Computed values

At the MACE-MPA-0 (machine-learned potential) level, ordered HfAuIn₀.₂₅Ga₀.₇₅ (P4̄3m, No. 215) shows a formation energy per atom of -0.38 eV atom⁻¹. According to LDA, Rb2Ca2SbBi (P4mm) (+3% uniaxial strain along [100]) has a V/N of 39.2 Å3/atom. At the GGA-PBEsol level, Mg₆ZnAl (Amm2, No. 38) shows a formation energy per atom of 0.02 eV atom⁻¹. At the GW (G0W0@PBE) level, BN (F-43m) shows a calculated minimum direct band gap of 10.93 eV. In experiments on BN (hexagonal layered, P63/mmc), the smallest direct gap is 6.36 eV (film, 300 K, photocurrent excitation spectroscopy). At the r²SCAN+rVV10 level, Pt₂Pb₃Se₂Te₃ (R3m, No. 160) shows a V/N of 26.1 Å3/atom. According to PET-OMat-S (machine-learned potential), Ag2ZnSiS4 (I-4) has an elastic constant C44 of 24.80 GPa, a ν (Hill average) of 0.348, an aggregate compressional wave velocity VP of 4.568 km/s, an aggregate shear-wave velocity VS of 2.204 km/s and a Debye temperature from elastic constants of 266.1 K. According to GGA-PBEsol, Ga2Al5As2Sb5 (R3m) has a Debye temperature from elastic constants of 292.8 K. According to PBEsol+DMFT, hcp Co (P63/mmc) has a maximum dynamically screened moment of a d shell in the paramagnetic state of 0.638 μB, a highest instantaneous on-site magnetic moment of the d electrons of 1.583 μB and a m*/m_band of 2.006.